With HSEsol, we obtain for Ni12Yb2P7 in P-6 a Debye temperature of 418 K. With HSE06+D3, we obtain for Mg2Pb in Fm-3m a Debye temperature of 280 K. Measurements on it find a Debye temperature of 275 K (from elastic constants, from measured elastic constants). Calculations on cubic Si3N4 with PBE0 yield a Debye temperature of 1337 K. As measured, Si3N4 (phase not stated) has a Debye temperature of 1248 K. With PBE0, we obtain for orthorhombic FeSi2 a Debye temperature of 785 K. When it is measured, the Debye temperature is 613 K (calorimetric). Calculations on 2H-GaS with r2SCANh yield a Debye temperature of 250 K. In the lab, it shows a Debye temperature of 215 K (hexagonal). With HSEsol, we obtain for MnGeO3 in Pbca a Debye temperature of 447 K. Experimentally, it has a Debye temperature of 230 K (orthopyroxene (enstatite type), calorimetric, from heat capacity between 15.6 and 29 K). With PBE0, we obtain for rock-salt VN in Fm-3m a Debye temperature of 911 K. When it is measured, the Debye temperature is 420 K (B1, calorimetric, computed per mole of metal atoms only, low-temperature specific heat). Calculations on zinc-blende GaP in F-43m with PBE0 yield a Debye temperature of 454 K. When it is measured, the Debye temperature is 450 K (zincblende).